Computed values

Crystal; Symmetry; System; Method; Result; experimental value
Mn2Al2Ge; C2/m; (100) surface; r²SCAN; work function Φ 4.3 eV; -
Th(TeO3)2; P21/c; -; r²SCAN; theoretical band gap E_g 4.2 eV; -
A15 Zr3Hg; -; -; r²SCAN; atomic volume 22 A^3/atom; volume 21.48 Å³/atom (diffraction)
Fe3Co4; I4/mmm; -; r²SCAN; atomic volume 11 A^3/atom; -